Compound; Symmetry; System; measured; Functional; Remark; Result
double perovskite Ba2ScNbO6; -; under biaxial strain of -0.8% in the (001) plane; -; HSE06; -; calculated Eg 4.2 eV
P-AuBr; -; under biaxial strain of +1.2% in the (001) plane; -; r2SCAN+D3(BJ); -; calculated Eg 1.9 eV
TaMoSe4; No. 187; -; -; LDA; doubtful: it includes the strain energy of another functional's geometry; heat of formation -0.8 eV/atom
2H-Ag; -; -; volume = 17.81 Å³/atom (diffraction); PBE+D4; -; mean atomic volume 17 Å3/atom
ZrTiNbN3; No. 44; -2.4% biaxial strain parallel to (001), zero out-of-plane strain; -; CHGNet 0.3.0 (machine-learned potential); -; "strain energy Es 21.61 meV/atom; average in-plane normal stress (+ tensile, − compressive) -14.30 GPa"
InGaPSb; Pmm2; on the lattice of InGaPAs; -; PET-OMat-S (machine-learned potential); -; bulk elastic modulus 83 GPa
Fe6Co5Ni; No. 47; -; -; MACE-MPA-0 (machine-learned potential); -; lowest zone-centre optic mode frequency (negative when imaginary) 124.1 1/cm
TaSiAs; P4/nmm; +0.5% biaxial strain in the (001) plane; unstrained TaSiAs (P4/nmm): volume = 16.03 Å³/atom (diffraction); PBEsol; -; mean atomic volume 16 Å3/atom